Simulation summary

orthorhombic Ge2S3Sn [No. 62] was studied in r²SCAN+rVV10, where its mean atomic volume equals 22.2 Å3/atom.
As measured, Ti2O3 (R-3c) has a volume of 10.44 Å³/atom (diffraction). Ti2O3 [Cmcm] was studied in r²SCAN+U, where its mean atomic volume equals 10.9 Å3/atom.
Within r²SCAN, rhombohedral sodium lithium copper arsenide NaLi4CuAs2 [No. 160] is found to have a mean atomic volume of 14.6 Å3/atom.
Within r²SCAN+U+rVV10, monoclinic cobalt oxide Co2O3 [No. 8] is found to have a mean atomic volume of 10.2 Å3/atom.
Within r²SCAN, trigonal Al2CFe3O2 [No. 164] is found to have a mean atomic volume of 10.6 Å3/atom.
tetragonal lanthanum bismuth selenide LaBiSe4 [No. 129] was studied in r²SCAN+D4, where its mean atomic volume equals 25.1 Å3/atom.
Within r²SCAN+rVV10, hexagonal sodium aluminum hydride Na3Al2H9 [No. 176] is found to have a mean atomic volume of 14.7 Å3/atom.
Cs2AgVSe2S2 [Fdd2] was studied in r²SCAN, where its mean atomic volume equals 32.9 Å3/atom.
In the lab, SnTe (Fm-3m) shows a volume of 31.11 Å³/atom (diffraction). hexagonal tin telluride SnTe [No. 194] was studied in r²SCAN+rVV10, where its mean atomic volume equals 32.0 Å3/atom.
KCuSc2Se4 [Cmcm] was studied in r²SCAN, where its mean atomic volume equals 23.0 Å3/atom.
cubic vanadium iridium germanide VIrGe [No. 216] was studied in r²SCAN, where its mean atomic volume equals 16.2 Å3/atom.
trigonal indium titanium tantalum oxide InTiTaO6 [No. 149] was studied in r²SCAN, where its mean atomic volume equals 11.6 Å3/atom.